First-principles data

L12 scandium trialuminide was studied in PET-OMat-S (machine-learned potential), where its volume equals 17.3 Å³ per atom.

β-sodium azide was studied in PBEsol (remark: doubtful; without LO-TO splitting), where its top optical phonon equals 2179 cm⁻¹.

rock-salt YS (space group Fm-3m) (-1% uniaxial strain along [110]) was studied in PBEsol, where its resistivity at 300 K equals 19.3 μΩ cm.

Within PET-OMAD-S+D3(BJ) (machine-learned potential), cubic Li8Se3O (space group No. 221) is found to have a volume of 13.9 Å³ per atom.

hexagonal zirconium(III) nitride (ZrN) (space group No. 194) was studied in PBEsol (remark: doubtful), where its mean Fermi velocity equals 4.754 10⁵ m/s.

Within GW (G0W0@PBE), rock-salt rubidium hydride (space group No. 225) is found to have a theoretical band gap of 5.08 eV. As measured, RbH (Fm-3m) has a band gap of 4.91 eV (powder, optical transmission).

hexagonal boron nitride (BN) (space group No. 187) was studied in PBEsol on HSE06 bands + spin-orbit coupling, where its hole mobility at 300 K (in the basal plane) equals 130.7 cm²/(V s), its hole mobility at 300 K (along c) equals 8.688 cm²/(V s), its hole mobility at 300 K (in the strained plane, on average) equals 130.7 cm²/(V s) and its hole mobility at 300 K (normal to the strained plane) equals 8.688 cm²/(V s). Experiment gives BN (cubic, F-43m) a hole mobility of 500 cm²/(V s) (300 K) and a hole mobility of 500 cm²/(V s) (5e+18 carriers per cm³, Hall mobility, p-type).

Within PBEsol, orthorhombic MoWGeSi (space group No. 25) is found to have a density of states within about 0.2 eV of the Fermi level of 0.361 states/eV per atom, a mean Fermi velocity of 4.117 10⁵ m/s, a shear modulus (Hill average) of 107.4 GPa, a Young's modulus (Hill average) of 275.9 GPa, a Drude plasma energy (mean over directions) of 3.423 eV and a resistivity times mean free path, ρλ (mean over directions) of 19.35 10⁻¹⁶ Ω m².